Simulation summary

At the GGA-PBEsol level, BVO$_4$ (No. 65) (at 15 GPa) shows a volume of 7.5 Å³ per atom. According to SevenNet-0 (machine-learned potential), Sn3Ge (C2/m) (-1.5% uniaxial strain along [100]) (remark: doubtful: it relaxed to a cell whose proportions differ from the given one's by over 8%) has a volume of 26.3 Å³ per atom. As measured, LiMnPO4 (Pnma) has a volume of 10.81 Å³/atom (diffraction). At the GGA-PBE level, olivine lithium manganese phosphate (remark: not the ground state) shows a volume of 11.0 Å³ per atom. According to GGA-PBEsol, Al$_2$Ga$_3$N$_5$ (No. 160) has a volume of 11.0 Å³ per atom. At the GGA-PBEsol level, GeSi$_2$N$_4$ (No. 11) (+0.8% uniaxial strain along [010]) shows a volume of 11.1 Å³ per atom. At the r²SCAN level, HfTa2NbO8 (Imm2) (+0.8% biaxial strain in the (100) plane) shows a volume of 12.1 Å³ per atom. According to GGA-PBEsol, TiVO$_4$ (No. 119) (started as F222) has a volume of 10.9 Å³ per atom. According to MACE-MPA-0 (machine-learned potential), ScBa$_2$TaO$_6$ (No. 123) (P4/mmm order with 33% unlike pairs) has a volume of 14.5 Å³ per atom.